When YbAgGe [P-62m] is calculated with DFT-LDA, the V/N is 19.0 Å³/atom. As measured, it has a volume of 19.81 Å³/atom (diffraction).
We ran DFT (PBEsol) on inverse Heusler CoFe<sub>2</sub>Si and found that its V/N is 10.6 Å³/atom.
We ran r2SCAN meta-GGA on In4GaP4As [Imm2] and found that its V/N is 25.1 Å³/atom.
We ran SevenNet-l3i5 (machine-learned potential) on Cu<sub>12</sub>Al<sub>3</sub>Li [Im-3m] and found that its V/N is 12.4 Å³/atom.
When AlAgMg<sub>2</sub>Se<sub>4</sub> [I-42m] is calculated with r2SCAN meta-GGA, the V/N is 25.4 Å³/atom.
When In4N2PAs [P1] is calculated with r2SCAN meta-GGA, the V/N is 21.0 Å³/atom.
We ran HSE06 hybrid DFT on Cd<sub>2</sub>MgSTe<sub>2</sub> [Cm] and found that its V/N is 31.0 Å³/atom.
We ran DFT-LDA on MgTl2SiTe2Se2 [C2] and found that its V/N is 26.7 Å³/atom.
When Y<sub>2</sub>OS<sub>2</sub> [P2<sub>1</sub>/c] is calculated with r²SCAN+rVV10, the V/N is 19.1 Å³/atom. As measured, it has a volume of 19.20 Å³/atom (293 K, diffraction).
We ran HSE06 hybrid DFT on SnMgCu<sub>2</sub>STe<sub>3</sub> [Cm] and found that its V/N is 27.5 Å³/atom.
When GaAlAg<sub>2</sub>Mg<sub>2</sub>Ba<sub>2</sub> [Pm] is calculated with PET-OMAD-S (machine-learned potential), the V/N is 28.1 Å³/atom.
When HfMgAs<sub>2</sub> [R-3m] is calculated with DFT (PBEsol), the V/N is 20.1 Å³/atom.
We ran HSE06 hybrid DFT on AuCuCs<sub>2</sub>Cl<sub>6</sub> [I4/mmm] and found that its V/N is 30.6 Å³/atom.
When CuSe<sub>2</sub>Cl [P2<sub>1</sub>/c] is calculated with rVV10, the V/N is 24.3 Å³/atom.
We ran r2SCAN meta-GGA on barium hexafluorostannate [Fm-3m] and found that its V/N is 23.7 Å³/atom.
When SnFeRuZr [P-43m] is calculated with r²SCAN+rVV10, the V/N is 15.7 Å³/atom.
We ran HSE06 hybrid DFT on KMnCl3 [P4/mbm] (remark: not the ground state) and found that its V/N is 25.3 Å³/atom.
We ran r²SCAN+SOC on In<sub>2</sub>YBa [P4/mmm] and found that its V/N is 32.0 Å³/atom.
When CdHg4Se3S2 [P1] is calculated with DFT (PBEsol), the V/N is 27.4 Å³/atom.
We ran MEAM (force field) on Pt<sub>4</sub>Fe [R-3m] and found that its V/N is 14.5 Å³/atom.
When Pd<sub>8</sub>Pt<sub>4</sub>Ti<sub>3</sub>Zr [I4/mmm] is calculated with r2SCAN meta-GGA, the V/N is 15.2 Å³/atom.
We ran EAM (force field) on Cu<sub>4</sub>Ag [P4/nmm] and found that its V/N is 12.9 Å³/atom.
When Zn<sub>2</sub>HgO<sub>3</sub> [Fdd2] is calculated with r2SCAN meta-GGA, the V/N is 13.4 Å³/atom.
We ran DFT (PBEsol) on Cd<sub>5</sub>STe<sub>4</sub> [Imm2] and found that its V/N is 32.0 Å³/atom.